Computed values

Q: What does DFT (PBEsol) give for brookite TiO2 (space group Pbca) ((001)-plane biaxial strain: -1.2%)?
A: The largest O–ligand distance in the first coordination shell is 2.053 Å and the lattice strain Δd/d0 of the (001) planes is 1.207 %.

Task: estimate the DFT (PBEsol) result for Ag3Cu3SnSb (space group Pmm2).
Answer: average volume per atom 16.4 Å³/atom

Task: estimate the PET-OMat-S (machine-learned potential) result for TaVSi4 (space group C222).
Answer: min. optical phonon freq. at Γ (imag. as negative) 88.77 cm^-1

Q: What does DFT-LDA give for CsTlCl3 (space group Fm-3m)?
A: The harmonic mean of the directional hole effective masses is 0.581 mₑ.

Q: What does DFT (PBEsol) give for GaAlNAs (space group Pmc2_1)?
A: The DOS within ~0.2 eV of EF is 0.071 states/eV per atom.

Q: What does PBEsol+D3(BJ) give for GaBPSb (space group R3m)?
A: The harmonic mean of the directional hole effective masses is 0.207 mₑ.

Q: What does GLLB-SC give for ordered Ge0.5Si0.5S2 (space group I-4)?
A: The CBM effective mass is 0.83 mₑ.

Task: estimate the DFT (PBE) result for ScNi2Si2 (space group I4/mmm).
Answer: product of resistivity and electron mean free path along the c direction 6.481 10⁻¹⁶ Ω m²

Q: What does vdW-DF-cx give for CrMoN2 (space group Pmm2)?
A: The DOS within ~0.2 eV of EF is 0.622 states/eV per atom and the Fermi-surface average of vF is 3.557 10⁵ m/s.

Task: estimate the r2SCAN meta-GGA result for Pd2Si (space group P63/mmc) (at 4.5 GPa).
Answer: theoretical bandgap energy 0.00 eV
Measurements on Pd2Si (P-62m) at ambient pressure find a band gap of 0 eV (a metal, no gap).

Task: estimate the DFT (PBE) result for In2NAs (space group Pmn2_1) (remark: without LO-TO splitting).
Answer: highest optical phonon frequency at Γ 454 cm^-1

Q: What does DFT (PBE) give for W3Mn3Pt2 (space group P-6m2) (remark: doubtful: it includes the strain energy of another functional's geometry)?
A: The formation energy from the elements is 0.00 eV atom⁻¹.

Q: What does HSE06@PBE give for ordered Cd0.5Zn0.5Se (space group P3m1) (uniaxial strain ∥ [1-100]: -2%)?
A: The theoretical direct gap Eg,dir is 1.572 eV.
In experiments on unstrained Cd0.5Zn0.5Se (alloy, F-43m), the band gap is 2.1 eV (experimental value quoted from Adachi's 2009 compilation).

Task: estimate the DFT (PBEsol) result for L10 FePt (+1.5% biaxial strain parallel to (001), zero out-of-plane strain).
Answer: net magnetic moment μ 1.64 μ_B/atom
When unstrained FePt (P4/mmm) is measured, the net moment is 1.7 μB/atom.

Q: What does vdW-DF give for RhCo (space group P-6m2)?
A: The DOS within ~0.2 eV of EF is 1.119 states/eV per atom, the Fermi-surface average of vF is 3.594 10⁵ m/s, the spin polarization near the Fermi level is -32.95 % and the max. atomic spin moment ms is 1.928 μ_B.

Q: What does r2SCAN meta-GGA give for CsCl-type LiAu ((111)-plane biaxial strain: +2%) (remark: doubtful)?
A: The lattice parameter a is 3.110 Å, the average nearest-neighbor distance ⟨dNN⟩ is 2.640 Å, the shortest Li–neighbor distance in the first coordination shell is 2.640 Å and the largest Li–ligand distance in the first coordination shell is 2.711 Å.

Q: What does MACE-MPA-0 (machine-learned potential) give for Co3Pt3Ni2 (space group R3m)?
A: The average volume per atom is 13.1 Å³/atom.

Q: What does revPBE give for Pb2TiSnO6 (space group I4mm) (+1.5% biaxial strain parallel to (001), zero out-of-plane strain)?
A: The theoretical direct gap Eg,dir is 2.054 eV.

Q: What does DFT (PBEsol) give for CdAg (space group Pm-3m)?
A: The average volume per atom is 18.1 Å³/atom.
In experiments on it, the volume is 18.46 Å³/atom (diffraction).

Task: estimate the SCAN result for a 2D sheet of SnNb2S6.
Answer: DOS within ~0.2 eV of EF 0.164 states/eV per atom

Task: estimate the PET-OMAD-S (machine-learned potential) result for hexagonal close-packed Mg ((0001)-plane biaxial strain: -1%).
Answer: E(ε) − E(0) 1.112 meV per atom and mean biaxial stress (tension positive) -0.814 GPa

Q: What does r2SCAN meta-GGA give for Cs3KRb2Cl3Br3 (space group Cmm2) (+3.6% biaxial strain in the (010) plane, other dimensions held)?
A: The theoretical bandgap energy is 4.56 eV.

Task: estimate the DFT (PBEsol) result for CrGa4 (space group C2/m) ((001)-plane biaxial strain: +2%).
Answer: DOS within ~0.4 eV of EF 0.511 states/eV per atom and max. atomic spin moment ms 2.752 μ_B

Q: What does DFT (PBE) give for KScHf2O6 (space group Pmm2)?
A: The CBM effective mass is 2.42 mₑ.